Computed values

We ran r²SCAN+rVV10 on a neutral Ge vacancy in HfFe2Ge [Fm-3m] (32-atom cell, from the pure elements) (remark: doubtful: it includes the strain energy of another functional's geometry) and found that its formation energy is 6.5 eV.
As measured, BaAl2O4 (P63) has a band gap of 5.8 eV (approximate). When barium monoaluminate [Ama2, No. 40] is calculated with DD-PBE0, the theoretical largest spacing between adjacent energy levels near the Fermi level is 7.022 eV and the theoretical highest occupied to lowest unoccupied eigenvalue gap is 7.022 eV.
We ran HSE06 on Ca replacing La in La2Ru2CGe2 [C2/m, No. 12] (1 in 8) and found that its energy of substitution is 0.9 eV.
We ran MGGAC on LaPdAs [P63/mmc, No. 194] and found that its electronic density of states near the Fermi level (within about 0.2 eV) is 0.434 states/eV per atom.
Measurements on Pb2MoO5 (C2/m) find a band gap of 4.25 eV (single crystal, optical absorption edge). When Pb2MoO5 [C2/m] is calculated with PBE0-1/3, the theoretical largest spacing between adjacent energy levels near the Fermi level is 5.357 eV and the theoretical highest occupied to lowest unoccupied eigenvalue gap is 5.357 eV.
We ran OFR2 on Na2CaMgBr6 [R3, No. 146] (remark: doubtful: it includes the strain energy of another functional's geometry) and found that its ΔEf is -1.9 eV per atom.
When MgYNi2Ga2 [P-3m1, No. 164] is calculated with PBEsol+DMFT, the long-time d-shell moment in the paramagnet (maximum over sites) is 0.043 Bohr magnetons, the maximum equal-time d-shell moment is 0.969 Bohr magnetons and the quasi-particle mass in units of the bare band mass is 1.151.
We ran r²SCAN on Cl replacing Se (next to 1 Ge, 3 Li and 2 Zr) in Li2GeZrSe4 [P2/m, No. 10] (1 in 16) and found that its energy of substitution is -0.3 eV.